Calculations on rhombohedral GaAlO3 in R3c, no. 161 (+3% strain applied along the [0001] axis) with HSE06@PBE yield a calculated direct gap Eg,dir of 5.505 eV. Experiment gives GaAlO3 (alloy, R-3c) a band gap of 6.45 eV (film, XPS energy-loss onset). Calculations on tetragonal YSc2In2N5 in I4mm, no. 107 with DFT (LDA) yield a calculated direct gap Eg,dir of 0.459 eV. With PBE0@PBE, we obtain for MgZn2O3 in P63mc (on the lattice of CdZn2O3) a calculated direct gap Eg,dir of 3.554 eV. When MgZn2O3 (alloy, P63mc) is measured, the band gap is 3.99 eV (film, optical transmission). With DFT (PBEsol), we obtain for monoclinic ordered Ge0.5Si0.5O2 in P21, no. 4 ((001) plane strained biaxially by +1%) a calculated direct gap Eg,dir of 4.210 eV. Calculations on Si9Ge3N16 in P1 with DFT (r2SCAN) yield a calculated direct gap Eg,dir of 4.620 eV. Calculations on orthorhombic Al3P2As in Imm2, no. 44 with PBE+D4 yield a calculated direct gap Eg,dir of 1.598 eV. With DFT (PBE), we obtain for orthorhombic In2AlSb3 in Imm2, no. 44 (lattice fixed to that of Ga2AlSb3) a calculated direct gap Eg,dir of 1.085 eV. With HSE06@PBE, we obtain for tetragonal ZnPbO2 in P4mm, no. 99 (-3% strain applied along the [100] axis) a calculated direct gap Eg,dir of 3.032 eV. With GW (G0W0 from PBE), we obtain for rhombohedral BiOF in R-3m, no. 166 ((0001) plane strained biaxially by -3.6%) a calculated direct gap Eg,dir of 4.231 eV. In experiments on unstrained BiOF (P4/nmm), the band gap is 3.64 eV (optical gap). With GFN1-xTB (tight binding), we obtain for a free-standing 2D crystal of ordered W0.5Mo0.5Se2 (biaxially strained in plane by +2%) a calculated direct gap Eg,dir of 1.401 eV. Calculations on rock-salt MgS in Fm-3m (-2% biaxial strain in the (001) plane) with GW (G0W0 from PBEsol) yield a calculated direct gap Eg,dir of 5.356 eV. Calculations on monoclinic SnSiGe in Cm, no. 8 ((100) plane strained biaxially by +1.6%) with hybrid DFT (HSE06) yield a calculated direct gap Eg,dir of 0.433 eV. With GW (G0W0 from LDA), we obtain for CaBr2 in P-3m1 a calculated direct gap Eg,dir of 6.723 eV. Calculations on 3C-SiC in F-43m (+1% uniaxial strain along [110]) with GW (G0W0 from PBE) yield a calculated direct gap Eg,dir of 5.530 eV. In the lab, unstrained SiC (3C, F-43m) shows a smallest direct gap of 6.0 eV (298 K). Calculations on CdZn3S3Se in P3m1 with PBE0@PBE yield a calculated direct gap Eg,dir of 3.210 eV. Calculations on hexagonal WMoS2Se2 in P-6m2, no. 187 ((0001) plane strained biaxially by +1%) with PBEsol+D3(BJ)-ATM yield a calculated direct gap Eg,dir of 1.146 eV. Measurements on WMoS2Se2 (alloy, P63/mmc) find an optical gap of 1.74 eV (nanostructure, UV-Vis absorbance). Calculations on ScInN2 in C2/m (+1.5% shear strain between [001] and [010]) with HSEsol yield a calculated direct gap Eg,dir of 2.532 eV. With DFT (LDA), we obtain for MgZnSeTe in R3m a calculated direct gap Eg,dir of 1.408 eV. Calculations on rhombohedral ordered Mg0.5Zn0.5O in R3m, no. 160 with HSE06@PBE yield a calculated direct gap Eg,dir of 3.346 eV. Experiment gives Mg0.5Zn0.5O (alloy, P63mc) a band gap of 4.5 eV (film). With GW (G0W0 from PBE), we obtain for orthorhombic SnSi5 in Imm2, no. 44 a calculated direct gap Eg,dir of 1.076 eV. With HSE03, we obtain for tetragonal In3GaP2As2 in P-4m2, no. 115 a calculated direct gap Eg,dir of 0.888 eV. Calculations on orthorhombic HfSnO4 in Cmmm, no. 65 (+2% uniaxial deformation along [010], cell otherwise fixed) with DFT (PBE) yield a calculated direct gap Eg,dir of 2.305 eV. Calculations on monoclinic HfSSe in P2/m, no. 10 ((100) plane strained biaxially by +1.5%) with hybrid DFT (HSE06) yield a calculated direct gap Eg,dir of 1.474 eV. Calculations on In2AlGaO6 in R3 with DFT (LDA) yield a calculated direct gap Eg,dir of 2.320 eV. Calculations on Fe2P-type BaCl2 (-3% uniaxial deformation along [0001], cell otherwise fixed) with PBE0@PBE yield a calculated direct gap Eg,dir of 6.459 eV. Calculations on triclinic NaLiLa2Hf4O12 in P1, no. 1 with DFT (PBEsol) yield a calculated direct gap Eg,dir of 3.851 eV. Calculations on tetragonal SnF4 in I4/mmm, no. 139 ((001) plane strained biaxially by +0.8%) with HSE06@PBE yield a calculated direct gap Eg,dir of 5.665 eV. With hybrid DFT (HSE06), we obtain for rhombohedral GaTe in R3m, no. 160 a calculated direct gap Eg,dir of 1.090 eV. Experimentally, GaTe (P63/mmc) has a smallest direct gap of 1.45 eV (film, optical transmission). Calculations on a free-standing 2D crystal of GeBiSbTe4 (biaxially strained in plane by +2%) with hybrid DFT (HSE06) yield a calculated direct gap Eg,dir of 0.683 eV. With rev-vdW-DF2, we obtain for trigonal ordered WSe1.5Te0.5 in P3m1, no. 156 ((0001) plane strained biaxially by -0.5%) a calculated direct gap Eg,dir of 1.195 eV. With DFT (r2SCAN), we obtain for Ta3VO10 in Amm2 (on the lattice of Ta3NbO10) a calculated direct gap Eg,dir of 1.944 eV. With mBJ, we obtain for cubic Mg4SnSiO8 in F-43m, no. 216 ((001) plane strained biaxially by -2.4%) a calculated direct gap Eg,dir of 5.236 eV.